First-principles data

Cu2 In1 Ta1 (space group Fm-3m, No. 225) (in the TaOs2In lattice) was studied in DFT-HSE06, where its lowest optical-branch frequency at the BZ center (negative for an imaginary mode) equals 126.7 cm^-1.
NaBeAs (space group P-6m2) was studied in DFT-r2SCAN, where its V/N equals 19 Å^3/atom. Measurements on NaBeAs (P63/mmc) find a volume of 18.85 Å³/atom (diffraction).
ordered HgS0.25Se0.75 (space group P3m1, No. 156) was studied in Stillinger-Weber (force field) (remark: without LO-TO splitting), where its top zone-centre optical mode equals 336 cm^-1.
Within DFT-HSE06, Zr2As (space group I4/mmm) (+2% uniaxial strain along [001]) is found to have a calculated band gap E_g of 0.0 eV.
Zr2CN (space group I41/amd) was studied in DFT-r2SCAN, where its V/N equals 13 Å^3/atom.
Al5 Nb1 Pt1 Ti1 (space group Pmm2, No. 25) was studied in r2SCAN+rVV10, where its V/N equals 16 Å^3/atom.
Within RPA@r2SCAN, RhPtAl2 (space group Cmmm) is found to have an energy difference ΔE with respect to the I4/mmm phase of 10.97 meV per atom.
Within rVV10, ordered Hf0.5Zr0.5S1.5Se0.5 (space group Pm, No. 6) (under uniaxial strain of -1% in the [001] direction) is found to have a calculated band gap E_g of 0.7 eV.